DFT results

| Formula | Symmetry | Case | Functional | Remark | Result | observed |
|---|---|---|---|---|---|---|
| BaPtSb | #187 | neutral vacant Sb site, supercell of 24 atoms | GGA-PBE | - | electronic density of states near the Fermi level (within about 0.4 eV) 0.549 states/eV per atom | - |
| CrTiCN | #160 | W incorporated on the Ti sublattice, 25% W doping, +2% biaxial strain in the (0001) plane | r²SCAN | not the ground state; doubtful | electronic density of states near the Fermi level (within about 0.4 eV) 0.253 states/eV per atom; DOS spin polarization near EF -17.87 % | - |
| BaSrCu₄O₄ | #119 | - | PBE+U | - | electron effective mass m* 0.56 m_e | - |
| 3R-MoS2 | R3m | sheet, 1 layer | r²SCAN | - | VBM depth below vacuum 6.10 eV | MoS2 (2H monolayer, P63/mmc): ionisation energy = 6.02 eV (monolayer, UPS) |
| PdAu | R-3m | (11-20) surface, 5.6 Å film | DFT-LDA | doubtful | electronic density of states near the Fermi level (within about 0.2 eV) 1.037 states/eV per atom | - |
| (001)-oriented TiO₂-II surface | #60 | 7.3 Å thick film | GGA-PBEsol | - | VBM depth below vacuum 6.67 eV | TiO2 (P42/mnm): ionisation energy = 7.36 eV (single crystal, (001) face, photoelectron spectroscopy) |
| SnSi2Ge3 | P3m1 | neutral Ge-on-Si antisite (site 2 of 2), 24-atom cell, from the pure elements | optB88-vdW | doubtful: it includes the strain energy of another functional's geometry | defect formation enthalpy ΔHf -0.10 eV | - |
| BiSbSe₂Te | #10 | - | rSCAN | - | calculated bandgap 0.48 eV | BiSbSe2Te (tetradymite solid solution, R-3m): band gap = 0.3 eV (77 K, scanning tunneling spectroscopy) |
| NbWS₄ | - | neutral W on the Nb site in a sheet, supercell of 36 atoms | GGA-PBE | - | electronic density of states near the Fermi level (within about 0.4 eV) 0.377 states/eV per atom | - |
| InGaSe2 | R3m | sheet, 1 layer | HSE06@PBE | doubtful | EA 3.96 eV | - |
| Hf₂Ni₂Al | #127 | - | r²SCAN | doubtful: it includes the strain energy of another functional's geometry | enthalpy of formation -0.60 eV atom⁻¹ | - |
| (100)-oriented Cd₃SSe₂ surface | #119 | 4.3 Å thick film | r²SCAN | - | VBM depth below vacuum 5.98 eV | - |
| Ag2Cu | - | (0001) film, about 13 Å thick ({111} on the underlying cubic axes) | r²SCAN | - | electronic density of states near the Fermi level (within about 0.2 eV) 0.267 states/eV per atom | - |
| Mg₂GeSiN₄ | #4 | neutral vacant Mg site (site 2 of 2), supercell of 32 atoms | GGA-PBE | - | M_tot per cell 2.001 μ_B; largest atomic spin magnetic moment 0.269 μ_B | - |
| alpha-W | - | - | rVV10 | - | electronic density of states near the Fermi level (within about 0.2 eV) 0.445 states/eV per atom; mean Fermi velocity ⟨vF⟩ 8.159 10⁵ m/s | - |
| FeNi₂LiAl₂ | #6 | - | GGA-PBE | - | electronic density of states near the Fermi level (within about 0.4 eV) 0.564 states/eV per atom; DOS spin polarization near EF -24.34 %; largest atomic spin magnetic moment 2.179 μ_B | - |
| (100)-oriented laurionite-type HPbOBr surface | - | 3.6 Å thick film | GGA-PBEsol | - | VBM depth below vacuum 5.94 eV | - |
| C54 TiGe₂ | #70 | - | revPBE | doubtful: it includes the strain energy of another functional's geometry | enthalpy of formation -0.40 eV atom⁻¹ | - |
| hexagonal La2O3 | P-3m1 | (0001) surface, 18.5 Å film | PBE+D4 | - | calculated bandgap 3.96 eV | bulk La2O3 (P-3m1): band gap = 6.0 eV (indirect, approximate) |
| ScAg | - | (110) surface slab, about 10 Å thick, with zinc in place of the outermost scandium | RPBE | - | E_vac − EF 3.88 eV | - |
| InAlS₃ | #8 | free-standing 2D crystal, number of layers: 1 | revPBE+D3(BJ) | doubtful: it includes the strain energy of another functional's geometry | enthalpy of formation -0.85 eV atom⁻¹ | - |
| GeSiN2O | P21 | (100) surface, 9.6 Å film | GGA-PBEsol | - | average distance from each atom to its closest neighbor 1.683 angstrom; slab thickness between the outermost nuclei 8.074 angstrom; closest atom–atom distance 1.606 angstrom | - |
| Ga₂Te₅ | #87 | Ge incorporated on the Ga sublattice, 1-in-8 replacement | GGA-PBEsol | - | substitution energy 1.05 eV | - |
| Co₃Pt₂Cu₃ | #99 | - | GGA-PBEsol | - | electronic density of states near the Fermi level (within about 0.4 eV) 0.889 states/eV per atom; DOS spin polarization near EF -51.26 %; largest atomic spin magnetic moment 1.715 μ_B | - |